DFT results

B₂MgO₄ in No. 14 by PBE0 => calculated least direct gap 7.69 eV, density 2.85 g/cm³, energy above competing phases 73 meV/atom
ZrHg3GeTe in P4/nmm by r²SCAN => net moment 0.00 μB per atom
Y-Tl compound YTl in No. 123, treated as non-magnetic by r²SCAN => volume 26.9 Å³ per atom [experiment: YTl (Pm-3m): volume 26.39 Å³/atom (diffraction)]
YHfRhAs₂ (yttrium hafnium rhodium arsenide) in No. 160 by r²SCAN => net moment 0.00 μB per atom
Y₂ZrAs₂ (yttrium zirconium arsenide) in No. 127 by PBE => energy of formation -1.13 eV per atom
K₂TlSb (potassium thallium antimonide) in No. 225 by HSE06 => calculated least direct gap 1.19 eV
Rb2Ga2SeS3 in Cm by HSE06 => calculated band gap 3.94 eV
cubic LaCoO3 in Pm-3m by r²SCAN => net moment 0.00 μB per atom [experiment: LaCoO3 (phase not stated): saturation moment per atom 0.14 μB (epitaxial film under tensile strain)]
Cu₃MnO₄ (copper manganese oxide) in No. 12 by r2SCAN+U => largest atomic moment 2.79 μB, magnetisation 0.00 T, lead of parallel spins over the best other order -41 meV per magnetic atom
LaGdSb in I4/mmm by r²SCAN => net moment 3.00 μB per atom
Ca2Mg4Ta3N9 in P1 by r²SCAN => energy of formation -1.31 eV per atom
La₂PdPtGe₆ (lanthanum palladium platinum germanide) in No. 99 by PBEsol with the coupling to phonons => Sommerfeld coefficient γ 7.52 mJ/(mol K²)